Computed values

the (11-20) β-CN2Sr surface (3.9 Å film) was studied in DFT (PBEsol), where its E_vac − E_CBM equals 1.77 eV. Within DD-RSH-CAM, a cobalt atom occupying an aluminum lattice site in AlN (F-43m, no. 216) (12.5% Co) is found to have a computed energy separation between the highest filled and lowest empty states of 0.000 eV, a total spin moment per cell of 2.001 μB and a largest local magnetic moment (spin contribution) of 2.525 μB. Within PBEsol+D3(BJ), a neutral vacant fluorine site (10-fold site) in F6Pb2Sr (Immm, no. 71) (36-atom cell, from the pure elements) (remark: doubtful: it includes the strain energy of another functional's geometry) is found to have a defect formation energy of 5.77 eV. the (100) ordered Cd0.2Hg0.4Zn0.4Se surface (I-4m2, no. 119) (8.3 Å film) was studied in DFT (r2SCAN), where its computed minimum direct band gap equals 1.252 eV. In the lab, NpO2 (Fm-3m) shows a band gap of 2.85 eV (film, 295 K, optical absorption). Within hybrid DFT (HSE06), fluorite NpO2 is found to have a computed E_gap of 2.57 eV. PtRhV6 (Pm-3, no. 200) was studied in DFT (r2SCAN), where its DOS within ~0.4 eV of E_F equals 1.049 states/eV per atom. Within SOGGA11, a carbon atom occupying a sulfur lattice site (site 1 of 3) in GeS2 (Fdd2, no. 43) (1 in 24) is found to have a total spin moment per cell of 2 μB and a largest local magnetic moment (spin contribution) of 0.860 μB. the (100) AuCo2Zr2 surface (P4/mbm, no. 127) (3.4 Å film) was studied in HSE03, where its DOS within ~0.2 eV of E_F equals 0.508 states/eV per atom, its spin polarization ratio near the Fermi energy equals 20.68 % and its largest local magnetic moment (spin contribution) equals 1.710 μB. A neutral vacant antimony site in La4SbSe2Sn (P2/m, no. 10) (32-atom cell) was studied in DFT (PBEsol), where its DOS within ~0.4 eV of E_F equals 0.520 states/eV per atom. Within MACE-MPA-0 (machine-learned potential), a carbon atom occupying a beryllium lattice site in B3 BeSe (1 in 27) is found to have a ΔE_sub of 5.90 eV. the (100) F3KLi2 surface (I4/mmm, no. 139) (9.4 Å film) was studied in N12-SX, where its computed E_gap equals 7.54 eV. Pt2Pd4In (C2/m) was studied in PET-MAD-S 1.6 (machine-learned potential) (remark: without LO-TO splitting), where its highest-frequency Γ mode without LO–TO splitting equals 196 cm^-1. Within r2SCANh, a neutral vacant arsenic site in AsKS3 (P2_1, no. 4) (30-atom cell) (remark: doubtful) is found to have a computed widest DOS gap near the Fermi level E_F of 0.861 eV. the (010) AgCu9 surface (C2/m, no. 12) (7.2 Å film) was studied in hybrid DFT (HSE06), where its computed E_gap equals 0.00 eV. Within hybrid DFT (HSE06), the (100) CaClFeO2 surface (C2/m, no. 12) (18.7 Å film) (remark: not the ground state) is found to have a largest local magnetic moment (spin contribution) of 4.053 μB. Within LAK, Al5B20CN24 (P1, no. 1) is found to have a largest local magnetic moment (spin contribution) of 0.325 μB.